{"formula": "orthorhombic BaAsF", "sg": "#63", "xc": "HSEsol+SOC", "remark": "doubtful", "density of states within about 0.2 eV of the Fermi energy [states/eV per atom]": 0.154}
{"formula": "K2Rb2SSe", "sg": "P4mm", "xc": "LDA", "electron band mass [m_0]": 0.29}
{"formula": "tetragonal LiAsN₂", "sg": "#122", "xc": "HSE06", "V/N [Å3/atom]": 10.8}
{"formula": "trigonal Ba₂CaSb₂", "sg": "#164", "xc": "vdW-DF-cx", "electron band mass [m_0]": 0.18}
{"formula": "hexagonal AuZn₅", "sg": "#189", "xc": "HSE06", "V/N [Å3/atom]": 15.1}
{"formula": "trigonal Mg₂Al₂S₃Te₂", "sg": "#164", "xc": "r2SCAN+D3(BJ)", "V/N [Å3/atom]": 23.8}
{"formula": "monoclinic Ti₂HgI₄", "sg": "#12", "xc": "PBEsol", "heat of formation [eV atom⁻¹]": -0.79}
{"formula": "PtAl", "sg": "C2/m", "xc": "PBEsol", "theoretical band gap [eV]": 0.00, "measured": "PtAl (P213): band gap 0 eV (a metal, no gap)"}
{"formula": "orthorhombic Ti₄PdAg", "sg": "#65", "xc": "PBEsol", "V/N [Å3/atom]": 16.1}
{"formula": "tetragonal RhNi₂Al₃", "sg": "#123", "xc": "PBEsol", "V/N [Å3/atom]": 12.2}
{"formula": "trigonal PdIr₂Si₂", "sg": "#164", "xc": "PET-MAD-S 1.6 (machine-learned potential)", "stiffness matrix element C44 [GPa]": 58.74, "Poisson's ratio from the Hill-averaged bulk and shear moduli": 0.349, "vL (polycrystal) [km/s]": 4.728, "polycrystalline shear wave velocity [km/s]": 2.277, "Debye temperature ΘD from the average sound velocity [K]": 313.3}
{"formula": "zinc-blende CdS", "sg": "F-43m", "case": "+6.75% shear strain between [001] and [110]", "xc": "PBEsol", "remark": "doubtful", "average high-frequency dielectric constant": 6.505, "n_avg (long-wavelength limit, mean over directions)": 2.550, "measured": "unstrained CdS (hawleyite, F-43m): refractive index 2.5 (at 589 nm); unstrained CdS (zincblende, F-43m): electronic permittivity 5.27"}
{"formula": "c-boron phosphide", "case": "under +1.5% shear between [001] and [110]", "xc": "PET-OMat-S (machine-learned potential)", "κl,avg (300 K) [W m-1 K-1]": 419.7, "directionally averaged lattice thermal conductivity at 300 K without isotope scattering [W m-1 K-1]": 469.2, "measured": "unstrained BP (F-43m): thermal conductivity 490 W/(m K) (295 K, time-domain thermoreflectance)"}
{"formula": "tetragonal TiNbSi", "sg": "#107", "xc": "PBEsol", "density of states within about 0.2 eV of the Fermi energy [states/eV per atom]": 0.872, "average Fermi velocity [10⁵ m/s]": 2.833, "G_VRH [GPa]": 82.26, "Young's modulus (Voigt–Reuss–Hill average) [GPa]": 212.3, "free-carrier plasma energy averaged over all directions [eV]": 3.704, "ωp (basal plane) [eV]": 3.337}
{"formula": "orthorhombic MoRu", "sg": "#51", "xc": "PBEsol+DMFT", "maximum long-time d-shell magnetic moment in the paramagnetic phase [μ_B]": 0.124, "largest instantaneous d-electron local moment [μ_B]": 1.780, "quasiparticle mass enhancement 1/Z": 1.151}
{"formula": "rhombohedral ordered In₀.₄Al₀.₆N", "sg": "#160", "case": "pressurized to 20 GPa", "xc": "r2SCAN+D4", "εs": 8.7}